Computed values

Calculations on HfTa2VC3 (space group R3m) with BEEF-vdW yield a volume of 12.2 Å³/atom.
Calculations on VWB4 (space group Immm) with PBEsol+DMFT yield a largest lasting moment of a d shell in the paramagnet of 0.255 μB, a largest instantaneous moment of a d shell of 1.808 μB and a mass enhancement of the quasiparticles of 1.175.
Calculations on Ti₄AlAsN₂ (space group P-6m2) with DFT (PBEsol) yield a density of states within about 0.2 eV of the Fermi level of 0.461 states/eV per atom, a shear modulus (Hill average) of 111.7 GPa, a Young's modulus (Hill average) of 275.5 GPa, an elastic constant C11 of 287.6 GPa, an elastic constant C12 of 99.53 GPa and an elastic constant C13 of 115.2 GPa.
Calculations on YInSe₃ (space group P3m1) with DFT-LDA yield a computed band gap of 0.76 eV.
With optB88-vdW, we obtain for Ag₂B₂TeSe₃ (space group C2) (remark: doubtful: it includes the strain energy of another functional's geometry) an energy of mixing from AgBSe2 and AgBTe2 in the I-42d structure of 4.662 meV/atom.
Calculations on L12 AlCu3 (space group Pm-3m) with optB88-vdW (remark: without LO-TO splitting) yield a highest zone-center phonon of 303 cm-1.
Calculations on FrKF₂ (space group R-3m) (-3.6% biaxial strain in the (0001) plane, other dimensions held) with r2SCAN meta-GGA yield a mean distance to the nearest neighbour of 2.738 Å, a shortest distance from Fr to its first shell of neighbours of 2.969 Å and a longest distance from Fr to its first shell of neighbours of 2.969 Å.
In the lab, Ge3N4 (Fd-3m) at ambient pressure shows a highest zone-centre phonon of 856 cm⁻¹ (powder, Raman spectroscopy). With DFT (PBEsol), we obtain for β-Ge3N4 (space group P63/m) (at 5 GPa) (remark: without LO-TO splitting) a highest zone-center phonon of 919 cm-1.